First-principles data

* oxygen interstitial (O_i) in a-In-Ga-Zn-O with In:Ga:Zn = 3:1:1, site whose q = 0 optimized structure is a peroxide, cation distances 2.19 and 2.24 Å (both In) for one O, 2.05 Å (Zn), 2.21 Å (In) and 2.22 Å (In) for the other: r2SCAN (remark: a learned potential made the glass; not checked against measurements, and a related check on crystals missed; one site in one model) E(0/2-) - E_VBM 0.70 eV
* cobalt disilicide (100) (Fm-3m), outer planes as cut: Si2/Co/Si2/Co at depths of 0.0/1.3/2.7/4.0 Å: RPBE//rev-vdW-DF2 (remark: not checked against measurements) work function 4.7 eV; vs experimental value: CoSi2 (Fm-3m): work function 4.77 eV (photoemission in ultrahigh vacuum)
* amorphous indium gallium zinc oxide with an atomic ratio of In:Ga:Zn = 3:2:1, O atom (neighbours Ga at 1.83 Å (which has 4 O), In at 2.05 Å (5 O), In at 2.14 Å (6 O)), quenched, defect-free, sample ID 1: r2SCAN (remark: not checked against measurements; a learned potential made the glass) O 1s BE shift (initial state only) vs. mean O BE of the defect-free film -0.06 eV
* planar-constrained layered hexagonal phase of GaN with 8.33% of the cations replaced by Be and 8.33% of the anions by O, 0 GPa, Ga44Be4N44O4 quasirandom supercell, single configuration: PBEsol (remark: not checked against measurements) lattice constant a 3.263 Å, c-axis length 4.760 Å
* distorted cubic TaN(100) without adsorbates, Cl atom (bonded to Ta of the surface) of reacted SiHCl3 (split into Cl2HSi (on Ta) and Cl (on Ta)), adsorbate coverage of 0.65 per nm²: PBEsol ΔSCF on r²SCAN+rVV10 geometries (remark: not checked against measurements; the thin slab distorts; the surface is metastable, as it has a lower form; the slab is probably too thin, so it may be 0.4 eV off; other products may be lower) Cl 2p3/2 XPS chemical shift referenced to Cl bonded to Si in the free SiHCl3 molecule after addition of the adsorbate-free surface's work function -4.64 eV
* (101) surface of α-cristobalite SiO2 with a single-silanol density of 4.9 nm⁻², O atom (in C4H10AlO4; bonded to C and Al; accepting an H bond from O) of the adsorbed product of the step O-AlMe(OiPr)* + O3 → O-Al(OiPr)(CH2-OOOH)* (earlier: AlMe2(OiPr) monomer binds at O-H and loses Me as CH4), adsorbate coverage of 0.61 per nm²: HSE06 ΔSCF on r²SCAN+rVV10 geometries (remark: its lab check passed, but had no case like this; the product may have lower forms) O 1s XPS peak position on a binding-energy scale zeroed at the adsorbate-free surface's vacuum level and calibrated with one measured line 536.88 eV, O 1s core-level shift with respect to the substrate line -1.07 eV
* polar orthorhombic (Pca21) HfO2 with uncompensated vacancies on 3.12% of the O sites, (001) film at +2% biaxial strain, Hf32O62 cell: r2SCAN (remark: not checked against measurements) lattice constant a 5.350 Å, b-axis length 5.128 Å, c-axis length 4.985 Å
* gaseous InH2I, name: dihydridoiodoindium: PBE0-D3(BJ)//ωB97X-D3(BJ) (remark: not checked against measurements; probably a little low, as the bonds to iodine come out too short) vertical electron affinity EA_v 0.59 eV, vertical detachment energy of the anion 1.99 eV
* excess Bi atom in non-crystalline Al2O3, q = -1 e, Fermi level in mid-gap, arithmetic mean over the global-minimum sites of the cells: HSE06 on r²SCAN geometries (remark: not checked against measurements; a learned potential made the glass) solution energy relative to a free Bi atom 2.62 eV
* clean RuAl(110), N atom (bonded to 2 C and Si, and to Ru of the surface) of intact adsorbed SiH3(NMe2), adsorbate coverage of 1.00 per nm²: RPBE ΔSCF on r²SCAN+rVV10 geometries (remark: not checked against measurements; at best metastable, as a reacted form is lower) core-level N 1s binding-energy shift (relative to N bonded to 2 C and Si in gaseous SiH3(NMe2), after adding the adsorbate-free surface's work function) -0.17 eV
* ZB gallium monoarsenide, N(i) defect, charge +1, atom: N with 1 Ga at 1.87 Å and 2 As at 1.90 Å, part of the defect: r2SCAN ground-state q_Bader(N) -1.34 e
* rs-Ga0.75Sc0.25N with 8.33 cation% In, 0 GPa, Ga32Sc12In4N48 quasirandom supercell, single configuration: PBEsol (remark: the same calculation in r2SCAN+rVV10 missed its lab check) ΔE relative to wurtzite 432.9 meV per formula unit
* gaseous SnMe(vinyl), name: methyl(vinyl)tin: PBE0-D3(BJ)//ωB97X-D3(BJ) (remark: not checked against measurements) ionization energy without geometry relaxation 7.94 eV, adiabatic ionization energy 7.58 eV, vertical electron affinity EA_v 0.80 eV, adiabatic electron affinity EA_ad 0.94 eV, vertical detachment energy of the anion 0.97 eV
* Hf2CoP (P21/m), r2SCAN structure, axes b < a < c: LAK + Boltzmann transport with a constant mean free path (remark: the same calculation in r2SCAN missed its lab check) 295 K ordinary Hall coeff. (low field, avg. over directions, − for electrons, + for holes) 0.324 ×10⁻¹⁰ m³/C
* near-interface oxygen vacancy in a-HfO2/a-InGaZn4O7, mixed In/Zn coordination (1 In, 3 Zn), 5.5 Å inside a-InGaZn4O7 from interface 1, EF at the top of the a-InGaZn4O7 valence band, μ set by molecular O2: HSE06 (remark: one site in one model; not converged with the cell's size; not checked against measurements) formation energy (q = +1) 1.57 eV
* F on O's site in amorphous In-Ga-Zn oxide (In:Ga:Zn = 3:1:2), at an O site originally bonded to In at 2.09 Å, In at 2.10 Å, In at 2.15 Å: HSE06 (relaxed in HSE06) (remark: a learned potential made the glass; not checked against measurements; one site in one model; in a larger cell the conduction band may take its electrons; includes a lasting rearrangement of the glass) E_CBM - E(1+/1-) -0.57 eV
* gold dialuminide (110) (Fm-3m), fluorite structure, 17.0 Å thick slab, relaxed (1×1) surface cell, cleaved between atomic planes 2.12 Å apart, Au/Al-terminated on both sides: r2SCAN work function 4.6 eV
* low-density non-crystalline InGaZnO4 (mass density 5.53 g/cm³), O atom (bonded to 1 Ga and 2 Zn; 3.81 Å from the defect) at an O vacancy (charge 0; the missing O was bonded to 1 In, 2 Ga and 1 Zn; nearest metals Zn at 1.5 Å, Ga at 1.7 Å, Ga at 2.3 Å, In at 2.4 Å and Ga at 3.7 Å): r2SCAN (remark: such values missed their lab check; a learned potential made the glass; the sign means little, as η is near 1) ¹⁷O quadrupole coupling C_Q (eQV_zz/h) -3.77 MHz, quadrupolar asymmetry 0.97
* [Ta(C2F3O2)(OH)4(H2O)] species in an aqueous medium, octahedral, singlet, ligand bound by 1 carboxyl O; ligand, in any protonation state: trifluoroacetate: B3LYP-D4/C-PCM with 12 explicit outer waters average Ta–O(carboxyl) bond length 2.206 Å, mean Ta–OH bond distance 1.922 Å, d_avg(Ta–OH₂) 2.283 Å, number of hydrogen bonds donated to outer-sphere water molecules 5, total number of HBs accepted from the outer solvating waters 6
* gaseous SnF4(C2H4)⁻, doublet, anion of: (ethylene)tetrafluorotin: ωB97X-D3(BJ) narrowest F–Sn–F angle 89 degrees, widest F–Sn–F angle 178 degrees
* theta-CuAl2 (I4/mcm), Mo on Al's site: PBEsol (remark: not checked against measurements) algebraically smallest eigenvalue of Pij, the elastic dipole tensor (positive if the crystal expands) -4.3 eV, intermediate eigenvalue of the elastic dipole tensor (positive for lattice expansion) -1.9 eV, largest eigenvalue of the defect force-dipole tensor (positive when the defect expands the lattice) -0.7 eV
* 4H-carborundum, B(C)–O(i) center, 4H polytype, charge +2, spin 1/2, on the quasi-cubic site of C, about Cs symmetry, nucleus: C with 4 Si at 1.85 to 1.90 Å, 2.87 Å from the atom with the most spin, mean of 2 alike: r²SCAN on HSE06 geometries local spin population from Voronoi analysis 0.043 electrons
* crystalline germanium (Fd-3m) with 6.8×10²⁰ cm⁻³ of boron impurities occupying 1.56% of the lattice sites, neutral dopant in a -43m configuration, repeated periodically, cell clamped at the dopant-free r2SCAN lattice: r2SCAN (remark: not checked against measurements) avg. NN bond length at the B atom 2.165 Å, displacement Δr of B relative to the host lattice site 0.00 Å, mean nearest-neighbour distance at the substitution site in the pristine host 2.458 Å
* lanthanum-doped monoclinic ZrO2 (P21/c) with a dopant cation fraction of 12.5%, compensating oxygen vacancies at a site fraction of 3.12% and the dopants filling neighboring cation planes one by one along the polar phase's c direction, fully relaxed Zr28La4O62 supercell: r²SCAN+rVV10 mean static relative permittivity at constant strain 22.0, minimum principal value of the static relative permittivity tensor at fixed strain 18.7, intermediate principal low-frequency dielectric constant at constant strain, ionic plus electronic 23.0, maximum principal static dielectric constant, strain-clamped 24.3
* bond-breaking step that turns adsorbed Ti(NH3)Br2 into adsorbed Ti(NH3)Br plus bromine adatom on N/Ti-terminated TiN(100): harmonic transition-state theory on rev-vdW-DF2 (remark: this method missed its lab check on barriers; a lower minimum than the products' lies just after the saddle) log10(k_rev/s⁻¹) at 300 °C, per site at unit coverages 13.1
* neutral H atom interacting with a neutral Ba atom in vacuum, lowest state found, referenced to the free atoms: scalar-relativistic PBE0 (remark: not checked against measurements) interaction energy at a separation of 0.25 Å 745.0 eV, interaction energy at a separation of 0.3 Å 502.0 eV, interaction energy at a separation of 0.35 Å 352.2 eV, interaction energy at a separation of 0.4 Å 256.9 eV, interaction energy at a separation of 0.45 Å 193.6 eV, interaction energy at a separation of 0.5 Å 149.5 eV
* the reaction C2H4* → CH2CH* + H* on Rh(111) precovered with 4.0 C per nm², 1.01 nm² cell: harmonic transition-state theory on r²SCAN+rVV10//rev-vdW-DF2 (remark: the same calculation in rev-vdW-DF2 missed its lab check on clean surfaces' barriers; any barrier to entering the layer is left out; the slab's lower magnetic state isn't used) log10 of the reactive uptake coefficient at 300 °C, excluding site blocking by the layer 0.0
* V_O centre in the near-interface region of the SiO2/4H-SiC(11-20) system, 2.0 Å deep in the a-SiO2 layer measured from interface 1, bonded to 2 Si: TASK (remark: one site in one model; one charge is only metastable; the same calculation in HSE06 missed its lab check) thermodynamic transition level ε(+2/0) relative to the 4H-SiC valence band maximum -0.10 eV, thermodynamic transition level ε(+1/0) relative to the 4H-SiC valence band maximum -0.34 eV
* zinc-blende SiGe (F-43m), P on Ge's site next to a vacancy of Si, an ordered alloy, charge -2, spin 1/2, about Cs symmetry, nucleus: P with 3 Si at 2.30 Å, part of the defect, 3.66 Å from the atom with the most spin: HSE06 local spin population from Voronoi analysis 0.007 electrons, Nd↑ − Nd↓ in the atom's PAW sphere 0.001 electrons
* the reaction CH3* → CH2* + H* on Si/Ti-terminated C54-TiSi2(131) (axes a < b < c): harmonic transition-state theory on optB88-vdW//rev-vdW-DF2 (remark: the same calculation in rev-vdW-DF2 missed its lab check on barriers) log10(kf/s⁻¹) at 200 °C 5.1, log10(kf/s⁻¹) at 300 °C 6.4, log10(kf/s⁻¹) at 400 °C 7.4, log10(k_rev/s⁻¹) at 300 °C, per site at unit coverages 5.9
* gaseous Co(CO)4, 10 Pa in 100 Pa of N2: unimolecular rate theory on ωB97M(2)//PBE0-D3(BJ) (remark: the same calculation in ωB97M-V missed its lab check on main-group rates; far from the other functionals; a ground state's spin is unsure) log10(k_max / s⁻¹) for total one-step unimolecular decomposition at 100 °C, with k_max an upper bound -10.6, log10(k_max / s⁻¹) for total one-step unimolecular decomposition at 200 °C, with k_max an upper bound -4.2, log10(k_max / s⁻¹) for total one-step unimolecular decomposition at 300 °C, with k_max an upper bound -0.1, log10(k_max / s⁻¹) for total one-step unimolecular decomposition at 400 °C, with k_max an upper bound 2.8, T at which k_uni,max = 0.01 s⁻¹ (upper bound, all one-step unimolecular decomposition channels) 250 °C
* slab model of the orthorhombic Pca21 HfO2 (101) surface (free-standing, 8 cation layers), polar along c, F⁻ addition (positive face) paired with O-to-F exchange (negative face), 2 of each per cell, in-plane area 36 Å²: r²SCAN on r²SCAN+rVV10 geometries (remark: not checked against measurements) bulk energy difference ΔE, parent phase minus monoclinic (P21/c) phase 61.7 meV per cation